Calculated properties

hexagonal LiBa$_2$AuAs$_2$ in P$\bar{6}$m2 by N12 (remark: without LO-TO splitting) -> highest optical phonon frequency at Γ 335 cm-1
tetragonal CaAg$_2$CuF$_8$ in I$\bar{4}$, constrained to the BaAg$_2$CuF$_8$ lattice by r2SCAN meta-GGA -> magnetization M 0.03 μ_B/atom
Ta3Zn in Pm-3n by PET-MAD-S 1.6 (machine-learned potential) (remark: without LO-TO splitting) -> highest optical phonon frequency at Γ 230 cm-1
Mo3Al2 in P4/mbm, at 10 GPa by r2SCAN meta-GGA -> mean atomic volume 14.5 Å3/atom
rhombohedral SrZnGe$_2$O$_6$ in R$\bar{3}$ by HSE06 hybrid DFT -> CBM effective mass 0.38 m_e
tetragonal Ti$_2$FeIr$_2$PdZn$_2$ in P$\bar{4}$m2 by r2SCAN meta-GGA -> elastic stiffness coefficient c$_{33}$ 273.3 GPa, elastic stiffness coefficient c$_{44}$ 121.6 GPa, ν (Hill average) 0.315, polycrystalline longitudinal sound velocity 5.360 km/s, polycrystalline shear wave velocity 2.785 km/s, θ$_D$ from the mean sound velocity 387.8 K
trigonal ReW$_2$S$_2$Se$_4$ in P3m1 by r2SCAN+rVV10 -> ΔH$_f$ -0.53 eV/atom
tetragonal CoSn$_2$ (cobalt distannide) in I4/mcm, -2.25% axial strain in the [001] direction by MACE-MPA-0 (machine-learned potential) -> mean atomic volume 18.4 Å3/atom [measured: unstrained CoSn2 (I4/mcm): volume 18.42 Å³/atom (diffraction)]
orthorhombic Ti$_2$Pt$_3$ in Cmcm, +1.6% axial strain in the [001] direction by r2SCAN meta-GGA -> N(E) within ~0.2 eV of E$_F$ 0.579 states/eV per atom, E(ε) − E(0) 2.953 meV per atom, axial stress under uniaxial loading (tensile positive) 3.937 GPa
tetragonal Y$_4$Hf$_3$ in I4/mmm, +3% (001) biaxial strain by r2SCAN meta-GGA -> mean atomic volume 28.2 Å3/atom
tetragonal Co$_3$Cu$_5$ in P4/mmm by PBEsol+SOC -> N(E) within ~0.2 eV of E$_F$ 0.906 states/eV per atom, max. atomic spin moment m$_s$ 1.603 μ_B, maximum absolute site-resolved orbital moment m$_{orb}$ 0.094 μ_B
TaPtSi in Pnma, +0.75% biaxial strain in the (001) plane by r2SCAN meta-GGA -> mean atomic volume 15.2 Å3/atom
Ti4C3Bi in R-3m by r2SCAN meta-GGA -> length of lattice vector a 3.179 Å, lattice parameter c 35.94 Å, ρ 6.915 g/cm³, average nearest-neighbor distance ⟨d$_{NN}$⟩ 2.239 Å
orthorhombic NbV$_2$Sn in Ama2 by PET-MAD-S 1.6 (machine-learned potential) (remark: without LO-TO splitting) -> highest optical phonon frequency at Γ 249 cm-1
tetragonal V$_6$Ga$_2$C in I4/mmm by r2SCAN meta-GGA -> mean atomic volume 12.8 Å3/atom
HgZnSe2 in Cm by HSE06 hybrid DFT -> length of lattice vector a 7.263 Å, unit-cell parameter b 4.194 Å, lattice parameter c 7.304 Å, ρ 6.707 g/cm³, average nearest-neighbor distance ⟨d$_{NN}$⟩ 2.522 Å, conventional-cell β 109.4 °
Sr2SbI in R-3m by rev-vdW-DF2 -> CBM effective mass 0.40 m_e
tetragonal RbCuWO$_4$ in I$\bar{4}$, +1.5% (001) biaxial strain by SCAN+rVV10 -> calculated E$_g$^dir 2.117 eV
monoclinic RuPdPt$_6$Ge$_4$ in Pm by r2SCAN meta-GGA (remark: doubtful: it includes the strain energy of another functional's geometry) -> ΔH$_f$ -0.34 eV/atom
tetragonal Sc$_2$PdCu$_2$ in I4/mmm by HSE06 hybrid DFT -> calculated bandgap 0.00 eV
orthorhombic Ca$_5$Sc$_3$ in Cmmm by DFT (PBEsol) -> ρ 2.161 g/cm³, average nearest-neighbor distance ⟨d$_{NN}$⟩ 3.419 Å, length of lattice vector a 8.287 Å, unit-cell parameter b 11.17 Å, lattice parameter c 5.563 Å, avg. 1NN shell distance (Ca site) 3.646 Å
tetragonal Pb$_2$ZrTiO$_6$ (PZT 50/50) in P4/mmm by DFT (PBEsol) (remark: doubtful) -> CBM effective mass 0.74 m_e
orthorhombic GaB$_3$P$_2$Sb$_2$ in Amm2 by r2SCAN meta-GGA -> calculated bandgap 0.00 eV
ε-bismuth trioxide, -3.6% biaxial strain parallel to (001), zero out-of-plane strain by HSE12 -> calculated E$_g$^dir 3.261 eV [measured: unstrained Bi2O3 (β, tetragonal, P-421c): band gap 2.58 eV]
monoclinic Zr$_3$Pt$_2$Si$_4$ in C2/m, +1.5% (010) biaxial strain by PET-OMat-S (machine-learned potential) -> E(ε) − E(0) 4.276 meV per atom, mean in-plane stress σ$_∥$ (positive = tensile) 2.654 GPa
fcc Ar in Fm-3m, at 4 GPa by TASK (remark: doubtful) -> harmonic mean of the directional hole effective masses 1.932 m_e
rhombohedral Sc$_2$GeAt$_2$ in R$\bar{3}$m, -2% (0001) biaxial strain by r2SCAN+D3(BJ) -> out-of-plane strain ε$_⊥$ for the (0001) orientation 1.147 %
trigonal MnP$_2$Se$_2$ in P$\bar{3}$m1 by DFT-LDA -> calculated bandgap 0.00 eV
hexagonal HfCuCd in P$\bar{6}$2m by SevenNet-0 (machine-learned potential) (remark: doubtful: it relaxed to a cell whose proportions differ from the given one's by over 8%) -> modulus of rigidity (Hill average) 17.64 GPa, VRH-averaged elastic modulus E 50.38 GPa, elastic stiffness coefficient c$_{11}$ 138.9 GPa, elastic stiffness coefficient c$_{12}$ 101.6 GPa, elastic stiffness coefficient c$_{13}$ 112.4 GPa, elastic stiffness coefficient c$_{33}$ 119.0 GPa
tetragonal TiMoRu$_2$ in P4/mmm by AM05 (remark: doubtful: it includes the strain energy of another functional's geometry) -> ΔH$_f$ -0.26 eV/atom
tetragonal Au$_2$CuSnTe$_4$ in I$\bar{4}$2m by r2SCAN meta-GGA -> mean atomic volume 30.3 Å3/atom
hexagonal Lu$_3$CuGeS$_7$ in P6$_3$, at 7.5 GPa by DFT (PBEsol) -> calculated E$_g$^dir 1.566 eV